First-principles data

[PBE] TaSiC2 (space group P3m1), neutral Si vacancy (site 3 of 3), 36-atom cell: density of states within about 0.4 eV of the Fermi energy = 0.337 states/eV per atom
[PBEsol] Ag₂Sr (space group Imma, no. 74) (remark: doubtful: the k-mesh, or the interpolation on it, may be too coarse): density of states within about 0.4 eV of the Fermi energy = 0.398 states/eV per atom
[PBE] Nb2CO (space group P-6m2), neutral O interstitial, 36-atom cell: density of states within about 0.4 eV of the Fermi energy = 0.137 states/eV per atom
[LDA] MoWP₂As₂ (space group Cm, no. 8): density of states within about 0.4 eV of the Fermi energy = 0.243 states/eV per atom
[PBE] Pb₃K (space group Pm-3m, no. 221) (remark: doubtful): density of states within about 0.4 eV of the Fermi energy = 0.483 states/eV per atom
[PBE] AlGaIn₂Se₆ (space group R3, no. 146) (remark: doubtful): density of states within about 0.4 eV of the Fermi energy = 0.030 states/eV per atom
[PBE] PbPt₂O₄ (space group P-1, no. 2), copper replacing platinum (Cu_Pt) (site 3 of 4), 1 in 8: density of states within about 0.4 eV of the Fermi energy = 0.344 states/eV per atom
[PBE] Hf₅C₂N₃ (space group C2/m, no. 12), oxygen replacing nitrogen (O_N) (site 2 of 2), 1 in 9: density of states within about 0.4 eV of the Fermi energy = 0.244 states/eV per atom
[PBE] NiPdGeSi (space group Pm, no. 6), neutral germanium-on-palladium antisite (Ge_Pd) (site 1 of 2), 32-atom cell: density of states within about 0.4 eV of the Fermi energy = 0.331 states/eV per atom
[PBEsol] PtNiCo₄Fe₆ (space group C2/m, no. 12): density of states within about 0.4 eV of the Fermi energy = 1.040 states/eV per atom, DOS spin polarization near E_F = -51.49 %, maximum local spin moment = 2.626 Bohr magnetons
[PBEsol] AlGaNAs (space group P3m1, no. 156), neutral nitrogen vacancy (V_N) (next to 4 Al), 32-atom cell: density of states within about 0.4 eV of the Fermi energy = 0.181 states/eV per atom
[PBE] NbTi₅ (space group P6/mmm, no. 191), zirconium replacing titanium (Zr_Ti) (14-fold site), 1 in 30: density of states within about 0.4 eV of the Fermi energy = 1.338 states/eV per atom
[optB88-vdW] GaInTe₂ (space group R-3m, no. 166), cadmium replacing indium (Cd_In), 1 in 7: density of states within about 0.4 eV of the Fermi energy = 0.396 states/eV per atom
[r2SCAN] MoWP₃As (space group Cm, no. 8), neutral phosphorus vacancy (V_P) (next to 1 P), 36-atom cell: density of states within about 0.4 eV of the Fermi energy = 0.309 states/eV per atom
[PBE] Fe2CoZn (space group P4/mmm), Cr substituting for Fe, 25% Cr: density of states within about 0.4 eV of the Fermi energy = 1.090 states/eV per atom, DOS spin polarization near E_F = 4.89 %, total magnetic moment per cell = 10.96 Bohr magnetons, maximum local spin moment = 2.499 Bohr magnetons
[PBEsol] Co₂CaAs₂ (space group I4/mmm, no. 139): density of states within about 0.4 eV of the Fermi energy = 0.649 states/eV per atom, DOS spin polarization near E_F = 8.27 %, maximum local spin moment = 0.601 Bohr magnetons; vs experiment: ordered moment 0.37 μB (for Co, 10 K, saturation magnetisation)
[GFN1-xTB (tight binding)] SnGe6Si3 (space group R3m), neutral Sn-on-Ge antisite (site 6 of 6), 30-atom cell: density of states within about 0.4 eV of the Fermi energy = 0.097 states/eV per atom
[PBE] Hf2WTiO8 (space group Cmmm) (remark: doubtful): density of states within about 0.4 eV of the Fermi energy = 0.512 states/eV per atom
[WC] Nb2VN3 (space group P-6m2), Ta substituting for Nb (site 1 of 2), 25% Ta: density of states within about 0.4 eV of the Fermi energy = 0.199 states/eV per atom
[r2SCAN] metallic silver (space group R-3m, no. 166), gold substitutional (Au_Ag) (site 1 of 2), 16.7% Au: density of states within about 0.4 eV of the Fermi energy = 0.261 states/eV per atom
[PBE] MoWNb (space group P3m1, no. 156), silver replacing molybdenum (Ag_Mo), 16.7% Ag: density of states within about 0.4 eV of the Fermi energy = 0.675 states/eV per atom
[PBE+D3(BJ)] TaWS₄ (space group P-6m2, no. 187), chlorine replacing sulfur (Cl_S) (next to 3 W), 1 in 16: density of states within about 0.4 eV of the Fermi energy = 0.378 states/eV per atom
[LDA] Laves phase Bi₂K (remark: doubtful: the k-mesh, or the interpolation on it, may be too coarse): density of states within about 0.4 eV of the Fermi energy = 0.343 states/eV per atom
[PBE] Ta₄ZrC₅ (space group C2/m, no. 12), neutral tantalum vacancy (V_Ta) (site 2 of 2), 30-atom cell: density of states within about 0.4 eV of the Fermi energy = 0.282 states/eV per atom
[PBEsol] MgLi₁₁ (space group P-6m2, no. 187), neutral magnesium-on-lithium antisite (Mg_Li) (site 1 of 6), 48-atom cell: density of states within about 0.4 eV of the Fermi energy = 0.445 states/eV per atom
[r2SCAN] Sn₂CuAg₅ (space group Pmm2, no. 25), neutral oxygen in an interstitial position (Oᵢ), 32-atom cell: density of states within about 0.4 eV of the Fermi energy = 0.255 states/eV per atom
[LAK] W₃GeSi₅ (space group Fmm2, no. 42), bismuth replacing silicon (Bi_Si) (next to 3 Ge, 2 Si and 5 W), 1 in 15: density of states within about 0.4 eV of the Fermi energy = 0.141 states/eV per atom
[LDA] ZrMoS4 (space group P-6m2), under -1.6% of biaxial strain in the (0001) plane: density of states within about 0.4 eV of the Fermi energy = 0.198 states/eV per atom
[r2SCAN] Ga₄NAs₃ (space group Cm, no. 8), germanium replacing arsenic (Ge_As) (site 2 of 3), 8.33% Ge: density of states within about 0.4 eV of the Fermi energy = 0.123 states/eV per atom
[PBEsol] Ta₂AsP (space group Imm2, no. 44), neutral tantalum vacancy (V_Ta) (next to 4 As and 2 P), 36-atom cell: density of states within about 0.4 eV of the Fermi energy = 0.362 states/eV per atom
[LDA] rock-salt NbC (space group Fm-3m), Ta substituting for Nb, 1 in 16: density of states within about 0.4 eV of the Fermi energy = 0.369 states/eV per atom
[PBE+D3(BJ)] In₂SbAsSeTe₅ (space group Pm, no. 6) (remark: doubtful): density of states within about 0.4 eV of the Fermi energy = 0.257 states/eV per atom